Calculations on tetragonal Nb3RuMo4 (P4/mmm, No. 123) with r2SCAN yield a mean atomic volume of 16.2 Å³/atom.

With PBEsol, we obtain for orthorhombic MnCr5 (Cmmm, No. 65) a mass per unit volume of 7.894 g/cm^3, a mean nearest-neighbour distance of 2.423 Å, a unit-cell parameter a of 3.965 Å, a lattice constant b of 11.92 Å, a c of 2.804 Å and an average distance from the Mn site to its 8 nearest neighbors of 2.432 Å.

With PBEsol, we obtain for orthorhombic MnVO4 (Cmmm, No. 65) (remark: doubtful) a magnetic moment per atom of 0.53 μB per atom.

Calculations on orthorhombic TiRuBi2O8 (Amm2, No. 38) with LDA yield a DOS within ~0.4 eV of EF of 0.382 states/eV per atom.

With rVV10, we obtain for monoclinic ordered Hf0.5Ti0.5Se2 (C2, No. 5) a formation enthalpy of -1.17 eV atom⁻¹.

With r2SCAN, we obtain for tetragonal TiAlCo2 (P4/mmm, No. 123) a bulk modulus B of 178 GPa.

Calculations on hexagonal YNiPb (P6_3/mmc, No. 194) with LDA yield a DOS within ~0.2 eV of EF of 0.583 states/eV per atom.

With SevenNet-l3i5+D3(BJ) (machine-learned potential), we obtain for rhombohedral ordered Mg0.2Cd0.8Te (R3m, No. 160) a softest optical mode frequency at q = 0 (negative if unstable) of 18.50 1/cm.

Calculations on trigonal Ru2Ga2Ge (P-3m1, No. 164) with AM05 yield a DOS within ~0.2 eV of EF of 0.517 states/eV per atom.

Calculations on tetragonal CuPN2 (I-42d, No. 122) (-0.8% uniaxial strain along [001]) with r2SCAN yield a harmonic mean of the directional hole effective masses of 2.087 m_0, a median optical excitation energy of 8.458 eV, a ΔE vs. the undeformed cell of 0.433 meV/atom and a uniaxial stress (+ tensile, − compressive) of -1.713 GPa.

With r2SCAN50, we obtain for tetragonal Ga2Al2NAs3 (P-4m2, No. 115) a computed lowest direct bandgap of 3.475 eV.

With r2SCAN+D3(BJ), we obtain for monoclinic C8H6Te2 (P2_1/c, No. 14) an isotropic shear modulus μ (Hill approximation) of 4.97 GPa, a Hill Young's modulus EH of 12.90 GPa and a ν_VRH of 0.296.

Calculations on Mn5Rh (Cmmm) with MACE-MPA-0 (machine-learned potential) yield a bulk modulus B of 123 GPa.

Calculations on C6H10N2O4 (Ibam) (at 6 GPa) with r2SCAN+D3(BJ) yield a mean atomic volume of 6.8 Å³/atom. In experiments on C6H10N2O4 (Ibam) at ambient pressure, the volume is 8.17 Å³/atom (293 K, diffraction).

With r2SCAN, we obtain for monoclinic CoCu11 (C2/m, No. 12) a computed energy band gap of 0.00 eV.

Calculations on orthorhombic ordered Ti2Zn0.5Cd0.5 (Pmmn, No. 59) with PBEsol (remark: without LO-TO splitting) yield a highest phonon wavenumber at q = 0 (without LO–TO splitting) of 275 1/cm.

Calculations on tetragonal LiNbIrAl (P4/nmm, No. 129) with HSE06 yield a computed energy band gap of 0.00 eV.

Calculations on triclinic C20H17ClN2O4 (P1, No. 1) (at 3 GPa) with rVV10 yield a computed energy band gap of 2.93 eV.

With HSE06, we obtain for monoclinic YCu2BiO2Se2 (Cm, No. 8) a computed energy band gap of 1.84 eV.

Calculations on tetragonal Sr4Ir4Ga2SiGe (I4mm, No. 107) (+2.4% uniaxial strain along [100], other dimensions held) with r2SCAN yield a mean nearest-neighbour distance of 2.704 Å, a shortest bond length from Si to its first coordination sphere of 2.404 Å and a largest Si–ligand distance in the first coordination shell of 2.404 Å.

Calculations on orthorhombic In5MnPt6 (Immm, No. 71) with r2SCAN+rVV10 (remark: doubtful: it includes the strain energy of another functional's geometry) yield a formation enthalpy of -0.52 eV atom⁻¹.

Calculations on orthorhombic Fe3CoNi8 (Cmmm, No. 65) with HSE06 yield a magnetic moment per atom of 1.48 μB per atom.

With PBEsol, we obtain for tetragonal ordered Ge0.125Si0.875 (P-4m2, No. 115) a bulk modulus B of 91 GPa.

With MACE-MPA-0 (machine-learned potential), we obtain for rhombohedral Pt5Ag3 (R-3m, No. 166) a single-crystal elastic constant C44 of 38.09 GPa, a ν_VRH of 0.361, a longitudinal sound velocity vl (polycrystalline) of 3.914 km s⁻¹, a vt (polycrystal) of 1.826 km s⁻¹ and a Debye temperature from elastic constants of 242.2 K.

Calculations on monoclinic Si2C3 (C2/m, No. 12) (+2% uniaxial strain along [100]) with B1WC yield a computed lowest direct bandgap of 2.757 eV.

With SOGGA11, we obtain for orthorhombic WCoNi2Si5 (Imm2, No. 44) a mean atomic volume of 14.2 Å³/atom.

Calculations on triclinic C10Br22 (P-1, No. 2) with r2SCAN+D3(BJ) yield a unit-cell parameter a of 6.522 Å, a lattice constant b of 6.664 Å, a c of 19.92 Å, a mass per unit volume of 3.893 g/cm^3, a mean nearest-neighbour distance of 1.799 Å and a shortest bond length from C to its first coordination sphere of 1.339 Å.

With r2SCAN, we obtain for tetragonal BeHg4Te5 (I-4, No. 82) (+0.8% biaxial strain in the (001) plane) a strain along the (001) plane normal of -0.994 %.

With HSE06, we obtain for orthorhombic Ag2InF5 (Cmcm, No. 63) a computed energy band gap of 2.92 eV.

Calculations on La4SnPbGe4 (P4/m) with HSE06 yield a computed energy band gap of 0.00 eV.

Calculations on α-cristobalite GeO2 (P4_12_12, No. 92) (-1.6% uniaxial strain along [110]) with PBEsol+D3(BJ) yield an average electron effective mass of 0.41 m_0.

With SG4, we obtain for orthorhombic Sr3GeO (Pnma, No. 62) (remark: doubtful) a strong optical absorption onset E_onset at 10 μm⁻¹ of 0.649 eV.